The (110) surface of HfRhPdSn (space group F-43m) (6.9 Å film) was studied in HSE06, where its calculated E_gap equals 0.00 eV.

a CaYAgAl(110) slab (space group F-43m, No. 216) (10.2 Å film) was studied in HSE06, where its calculated E_gap equals 0.00 eV.

In experiments on bulk NbIr (phase not stated), the band gap is 0 eV (a metal, no gap). a NbIr(101) slab (space group P4/mmm, No. 123) (6.9 Å film) was studied in HSE06, where its calculated E_gap equals 0.00 eV.

Within r2SCAN, a KRhSe2(11-20) slab (space group R-3m, No. 166) (7.7 Å film) is found to have a calculated E_gap of 0.51 eV.

an Y5Bi4S(001) slab (space group I4/m, No. 87) (6.1 Å film) was studied in r2SCAN, where its calculated E_gap equals 0.00 eV.

a PdNiCu2(10-10) slab (space group R-3m, No. 166) (4.5 Å film) was studied in WC, where its calculated E_gap equals 0.00 eV.

Within HSE06, La2YScO6 (space group P21/c) is found to have a calculated E_gap of 6.12 eV.

Experimentally, Ag2CdSiS4 (Pmn21) has a band gap of 2.56 eV (powder, diffuse reflectance). Ag2CdSiS4 (space group I-42m, No. 121) was studied in HSE12, where its calculated E_gap equals 2.45 eV.